AlB2-type DyGa2: calculated and measured properties

### Lattice constant c
| source | value | notes |
|---|---|---|
| DFT (PBE) | 4.178 Å | calculated |
| expt. | 4.066 Å | diffraction |
| expt. | 4.066 Å | AlB2 type, X-ray diffraction |

### Lattice constant a
| source | value | notes |
|---|---|---|
| DFT (PBE) | 4.254 Å | calculated |
| expt. | 4.199 Å | diffraction |
| expt. | 4.201 Å | AlB2 type, X-ray diffraction |

### Volume
| source | value | notes |
|---|---|---|
| DFT (r2SCAN) | 20.6 Å³/atom | calculated |
| DFT (PBE) | 21.82 Å³/atom | calculated |
| SevenNet-0 (machine-learned potential) | 21.06 Å³/atom | calculated |
| expt. | 20.70 Å³/atom | diffraction |